DFT (PBE) gives a neutral Si vacancy in hexagonal WSi2 (27-atom cell) a mean radial shift ⟨Δr⟩ of the defect's first neighbours (negative if inward) of -0.041 Å and a largest atomic shift in the host crystal of 0.193 Å.
PW91 gives Si substituting for Al in Al2PSb (P-4m2) (1 in 16) (remark: doubtful: it includes the strain energy of another functional's geometry) a substitution energy E_sub of 1.68 eV.
r2SCAN meta-GGA gives a neutral Ga vacancy (site 1 of 4) in Ga4 S1 Te3 (P3m1) (under -2% of biaxial strain in the (0001) plane, 32-atom cell) a computed widest DOS gap near the Fermi level E_F of 0.423 eV and a computed electronic gap between occupied and empty levels of 0.000 eV.
DFT (PBE) predicts that Al2 As2 Ga1 In1 Sb2 (Pm) has a longitudinal sound speed in the polycrystalline material of 4.316 km/s, a shear sound speed (polycrystalline) of 2.443 km/s and a Debye characteristic temperature from elastic data of 265.2 K.
DFT (PBE) predicts that a (110) film of Sn (about 10 Å thick) (remark: doubtful) has an average DOS within approximately ±0.2 eV of the Fermi level of 0.610 states/eV per atom.
DFT (PBEsol) predicts that the (100) surface of GeSc2SeTe3 (Imm2) (8.6 Å film) has a valence band maximum below the vacuum level of 4.61 eV.
DFT (PBE) gives the (010) Co4 Pd1 surface (Immm) (3.5 Å film) a vacuum work function of 4.57 eV.
PBE0@PBE predicts that GaAlAs2 (Cm) has a computed energy gap of 2.45 eV.
DFT (PBEsol) predicts that a neutral Hf vacancy in HfTaSi (Pnma) (24-atom cell) has a mean radial shift ⟨Δr⟩ of the defect's first neighbours (negative if inward) of -0.027 Å and a largest atomic shift in the host crystal of 0.090 Å.
DFT-LDA predicts that Sn on the Sb site in NiAs-type PdSb (1 in 16) (remark: doubtful) has a substitution energy E_sub of -0.16 eV.
DFT-LDA gives the (001) Cu1 In1 Na2 P2 surface (P-4m2) (7.1 Å film) (remark: doubtful: it includes the strain energy of another functional's geometry) a surface energy of 0.36 J m-2.
PW91 gives the (001) surface of C54 TiSi2 (Fddd) (8.5 Å film) a vacuum work function of 3.73 eV. Measurements on TiSi2 (Fddd) find a work function of 4.53 eV (photoemission in ultrahigh vacuum).